RuTcCl6 (P-31m) by r2SCAN+rVV10 -> theoretical least direct gap 0.56 eV
CaF2·5H2O (P1) by r²SCAN -> theoretical least direct gap 6.54 eV
NaCuBe2As2 (R-3m) by HSE06+D3 -> theoretical least direct gap 1.63 eV, density 4.68 g/cm³
rock-salt calcium monotelluride (Fm-3m) by r²SCAN -> theoretical least direct gap 3.06 eV
Co2O(PO4) (P-1) by r2SCAN+U -> theoretical least direct gap 1.37 eV
TiVCl4 (P2/m) by r2SCAN+U+rVV10 -> theoretical least direct gap 2.21 eV
Ba2CuO2I2 (C2/m) by r2SCAN+rVV10 -> theoretical least direct gap 1.12 eV
LiCuZnTe2 (P-4m2) by HSEsol -> theoretical least direct gap 1.74 eV, density 5.67 g/cm³
monoclinic Li3InCl6 (C2/m) by HSE -> theoretical least direct gap 4.90 eV
hexagonal perovskite cesium trichlorovanadate(II) by HSE -> theoretical least direct gap 4.44 eV, density 3.34 g/cm³
TlAlSBr2 (Immm) by HSE -> theoretical least direct gap 3.71 eV
TaBrCl4 (Pmmn) by HSE -> theoretical least direct gap 4.04 eV
ordered Mg0.5Zn0.5S (R-3m) by HSE -> theoretical least direct gap 2.62 eV
MgSO4 (Cmcm) by r2SCAN+rVV10 -> theoretical least direct gap 6.70 eV
CsLa3O4F2 (P-3m1) by HSE -> theoretical least direct gap 4.53 eV
Li3V2O5 (C2/c) by r2SCAN+U -> theoretical least direct gap 0.77 eV
LiSrP (Pnma) by HSE -> theoretical least direct gap 1.89 eV
SrMg4GeSb2 (R-3m) by HSE -> theoretical least direct gap 1.48 eV
LuBr3 (R-3) by HSE -> theoretical least direct gap 5.56 eV
KAs (P212121) by HSE -> theoretical least direct gap 1.37 eV
YPaO4 (I41/amd) by HSE -> theoretical least direct gap 4.70 eV
RbMnBi (P4/nmm) by HSE -> theoretical least direct gap 1.12 eV
Na4CaP2 (R-3m) by HSE -> theoretical least direct gap 1.62 eV
barium zinc tantalum oxide (Ba3ZnTa2O9) (Immm) by r2SCANh -> theoretical least direct gap 4.28 eV, theoretical band gap with spin-orbit coupling 4.17 eV, density 7.95 g/cm³, energy above competing phases 11 meV/atom [lab value: Ba3ZnTa2O9 (perovskite): density 7.92 g/cm³ (sintered ceramic, 1650 C, 2 h)]
K2AgI (R-3m) by HSE -> theoretical least direct gap 1.97 eV
Fr2PbF4 (Fd-3m) by HSE -> theoretical least direct gap 5.61 eV
monoamminelithium chloride (Li(NH3)Cl) (Cmc21) by r2SCAN+rVV10 -> theoretical least direct gap 5.61 eV
SrPbScOsO6 (Cm) by r²SCAN -> theoretical least direct gap 1.00 eV
VSi2O6 (P-1) by HSE -> theoretical least direct gap 3.46 eV
Na2HgO2 (Fddd) by HSE -> theoretical least direct gap 4.07 eV
brucite-type zinc dihydroxide by HSE -> theoretical least direct gap 4.90 eV
zinc-blende manganese monoselenide by HSE -> theoretical least direct gap 3.30 eV, density 4.32 g/cm³ [lab value: MnSe (F-43m): band gap 3.4 eV (film); MnSe (Fm-3m): density 5.55 g/cm³ (288 K)]